First-principles data

With PET-OMat-S (machine-learned potential), we obtain for VMoNi8 [P4/m] (-0.8% uniaxial strain along [100]) an energy relative to the unstrained cell of 0.388 meV/atom and a uniaxial stress, positive in tension of -1.333 GPa.
Calculations on Hf6WSi [Pm-3] with PBEsol yield a formation energy of -0.05 eV per atom.
With r2SCAN+D3(BJ), we obtain for C6H6N2O4S [Cc] (remark: doubtful) an electron effective mass of 5.44 electron masses.
With r2SCAN, we obtain for Sr2RhCdN [P4/mmm] (on the lattice of Sr2RhZnN) a calculated band gap of 0.00 eV.
With MACE-MPA-0 (machine-learned potential), we obtain for Ag2SnS2Te [Cmc21] a volume of 27.9 Å³ per atom.
Calculations on Hg3Bi3Te5Se [Cm] with PBEsol (remark: doubtful: the cells may differ in a second way, such as a distortion that only some of them made, so their differences needn't come from the stated change) yield a bulk modulus of 47 GPa.
Calculations on RhPd4Zn5 [P4/mmm] (+3% uniaxial strain along [001], other dimensions held) with vdW-DF2 yield a density of states within about 0.2 eV of the Fermi level of 0.377 states/eV per atom, an energy relative to the unstrained cell of 5.810 meV/atom and a uniaxial stress, positive in tension of 3.688 GPa.
With PET-OMat-S (machine-learned potential), we obtain for Hg2ZnTe3 [P-3m1] a formation energy of -0.06 eV per atom.
With r2SCAN, we obtain for Sc8AlInBi2N4 [Imm2] (+1% biaxial strain in the (001) plane) a density of states within about 0.4 eV of the Fermi level of 0.464 states/eV per atom, an energy relative to the unstrained cell of 2.123 meV/atom and a mean in-plane stress, positive in tension of 1.961 GPa.
With r2SCAN, we obtain for MnFeSi2 [P4/mmm] a volume of 10.3 Å³ per atom.
With PET-OMat-S (machine-learned potential), we obtain for V4Mo3Ru2 [P-3m1] (at 8 GPa) a volume of 13.8 Å³ per atom.
With mBEEF, we obtain for Ba4O3 [R-3m] (at 4 GPa) a volume of 24.3 Å³ per atom.
Calculations on Cs2LiCrF6 [P-3m1] with HSE06 (remark: doubtful: differences from other cells or methods may come from unequal k-meshes, smearings or other settings) yield a largest spin moment on one atom of 2.380 μB.
Calculations on TiCo4Cu [F-43m] with PBEsol+SOC yield a density of states within about 0.2 eV of the Fermi level of 1.339 states/eV per atom, a largest spin moment on one atom of 1.262 μB and a largest orbital moment on one atom, in size of 0.074 μB.
With MACE-MPA-0 (machine-learned potential), we obtain for Ta3W3Cr2 [Immm] a shear modulus (Hill average) of 120.6 GPa, a Young's modulus (Hill average) of 317.8 GPa, a Poisson's ratio (Hill average) of 0.318, a longitudinal speed of sound in a polycrystal of 5.356 km/s, a transverse speed of sound in a polycrystal of 2.768 km/s and an elastic Debye temperature of 367.6 K.
As measured, PdS2 (Pbca) has a band gap of 0.7 eV. Calculations on PdS2 (palladium disulfide) [Pnnm] with HSE06 yield a calculated band gap of 0.00 eV.
With r2SCAN, we obtain for LuGa2Al4P7 [Imm2] (at 0.5 GPa) a lattice constant a of 3.906 Å, a lattice constant b of 3.907 Å, a lattice constant c of 39.29 Å, a density of 3.540 g/cm³, a mean distance to the nearest neighbour of 2.388 Å and a shortest distance from Ga to its first shell of neighbours of 2.373 Å.
Calculations on CsKNaAs [P-3m1] with PBEsol yield an electron effective mass of 0.12 electron masses.
Calculations on CrNiPd6 [P4/mmm] with PBEsol (remark: not the ground state; doubtful) yield an elastic constant C13 of 165.1 GPa, an elastic constant C33 of 252.7 GPa, an elastic constant C44 of 104.6 GPa, a largest spin moment on one atom of 2.617 μB, a Poisson's ratio (Hill average) of 0.332 and a longitudinal speed of sound in a polycrystal of 5.135 km/s.
Calculations on Zr4NiPd3P4 [Fmm2] with r2SCAN+rVV10 yield a density of states within about 0.4 eV of the Fermi level of 0.494 states/eV per atom.
With r2SCAN, we obtain for Pb6SnSTe6 [R3m] a formation energy of -0.49 eV per atom.
Calculations on Pb3Zn2S5 [R3m] with r2SCAN+rVV10 yield a hole mass (harmonic mean over directions) of 0.715 m_e.
With PBEsol, we obtain for MnPd2PtNi4 [P4/mmm] a magnetic moment of 0.84 μB per atom.
Calculations on Na2Zn2SbAs [P-4m2] with HSE06 yield a volume of 22.8 Å³ per atom.
Calculations on Ag2Li2TiS4 [Cm] with PBEsol yield an energy relative to the I-42m order of -25.71 meV/atom.
Calculations on LiPtSn [F-43m] with r2SCAN yield a density of states within about 0.2 eV of the Fermi level of 0.440 states/eV per atom, a mean Fermi velocity of 8.879 10⁵ m/s, a shear modulus (Hill average) of 16.49 GPa, a Young's modulus (Hill average) of 46.59 GPa, an elastic constant C11 of 109.8 GPa and an elastic constant C12 of 77.92 GPa.
Calculations on MgPbSn2Se4 [P2/m] (+5.4% shear strain between [100] and [010]) with HSE06 yield an energy relative to the unstrained cell of 7.937 meV/atom and a shear stress of 1.554 GPa.
Calculations on L12 TiPt3 [Pm-3m] (-3% uniaxial strain along [110]) with HSE06 yield a calculated band gap of 0.00 eV.
Calculations on Pb3Sc2O6 [I4/mmm] with PBEsol (remark: doubtful) yield a mean electronic relative permittivity of 7.487 and a long-wavelength refractive index (mean over directions) of 2.736.
Calculations on In3Al2Sb3As2 [Cm] (at 0.5 GPa) with PBEsol yield a volume of 29.3 Å³ per atom.
Calculations on NaOH (sodium hydroxide) [R3m] with PBEsol yield a calculated smallest direct gap of 3.419 eV.
Calculations on Mo2VSe2Te4 [P3m1] (+2% biaxial strain in the (0001) plane, other dimensions held) with vdW-DF2 yield a largest spin moment on one atom of 1.256 μB, an energy relative to the unstrained cell of 7.523 meV/atom and a mean in-plane stress, positive in tension of 2.061 GPa.